When Fe1 Pd2 in I4/mmm is calculated with DFT-r2SCAN, the average volume per atom is 14 Å3/atom. We ran r2SCAN+rVV10 on MgZn4Te5 in I-4 and found that its average volume per atom is 29 Å3/atom. When Ba16 Cu15 Na1 O24 in Cm is calculated with r2SCANh, the average volume per atom is 21 Å3/atom. We ran DFT-r2SCAN on C3 Ce2 N6 in C2/m and found that its average volume per atom is 15 Å3/atom. We ran DFT-r2SCAN on Al4 C2 S1 Se1 in I$\bar{4}$ and found that its average volume per atom is 16 Å3/atom. We ran DFT-r2SCAN on In2S3 in R-3c and found that its average volume per atom is 22 Å3/atom. Experiment gives it a volume of 21.83 Å³/atom (diffraction). We ran DFT-r2SCAN on La2 O5 Zr1 in C2/c (spin-unpolarized) and found that its average volume per atom is 15 Å3/atom. We ran r2SCAN+D4 on Ta2 Te3 in C2/m and found that its average volume per atom is 27 Å3/atom. As measured, it has a volume of 25.83 Å³/atom (diffraction). We ran DFT-r2SCAN on Al1 Cd1 Cu1 Te3 in Cc and found that its average volume per atom is 30 Å3/atom. When V1 W3 in Fm$\bar{3}$m is calculated with DFT-PBEsol, the average volume per atom is 15 Å3/atom. We ran DFT-r2SCAN on Na1 Sb1 Te2 in R$\bar{3}$m and found that its average volume per atom is 32 Å3/atom. When Al14 Ca12 O33 in I$\bar{4}$ is calculated with DFT-r2SCAN, the average volume per atom is 15 Å3/atom.